Computed values

rVV10 predicts that MoO2I2 (space group C2/c, monoclinic) has an atomic volume of 25.1 Å³/atom. hybrid DFT (HSE06) predicts that HfZr2Co3Zn3In3 (space group Imm2, orthorhombic) (+0.5% biaxial strain in the (001) plane) has an atomic volume of 16.1 Å³/atom. DFT-PBEsol predicts that Ru2RhAl (space group P2/m, monoclinic) has an atomic volume of 13.5 Å³/atom. DFT (r2SCAN) predicts that HfZrCu (space group P4/mmm, tetragonal) has an atomic volume of 18.9 Å³/atom. hybrid DFT (HSE06) predicts that ordered LiMgSb0.5P0.5 (space group P4mm, tetragonal) has an atomic volume of 21.4 Å³/atom. DFT (r2SCAN) predicts that ordered YSc0.5In0.5N2 (space group P4/mmm, tetragonal) (-1.5% biaxial strain in the (001) plane) has an atomic volume of 13.2 Å³/atom. DFT (LDA) gives Mn3Co (space group Pm-3m, cubic) (remark: doubtful) an atomic volume of 9.9 Å³/atom. rVV10 gives Hf2NbSe2Te4 (space group P3m1) (+0.5% uniaxial strain along [11-20]) an atomic volume of 28.3 Å³/atom. SevenNet-0 (machine-learned potential) gives YScAl2N4 (space group R3m) (-2.4% biaxial strain in the (10-10) plane) an atomic volume of 10.8 Å³/atom. r²SCAN-L gives Ta2Os (space group P-3m1, trigonal) an atomic volume of 16.6 Å³/atom. DFT (r2SCAN) gives MgAg4P2 (space group P42/mnm, tetragonal) an atomic volume of 18.6 Å³/atom. PET-MAD-S 1.6 (machine-learned potential) gives CsNaLiTaS4 (space group I-4, tetragonal) an atomic volume of 27.8 Å³/atom. optB88-vdW predicts that SnPbGe3Si3 (space group Pm, monoclinic) has an atomic volume of 26.1 Å³/atom. PET-OMat-S (machine-learned potential) predicts that MgMn3STe3 (space group C2, monoclinic) (remark: doubtful) has an atomic volume of 30.0 Å³/atom. DFT (r2SCAN) gives K2BaMo2O8 (space group R-3m, rhombohedral) an atomic volume of 17.1 Å³/atom. DFT (r2SCAN) predicts that HfPtSi (space group P-62m) has an atomic volume of 16.1 Å³/atom. When HfPtSi (Pnma) is measured, the volume is 15.91 Å³/atom (diffraction).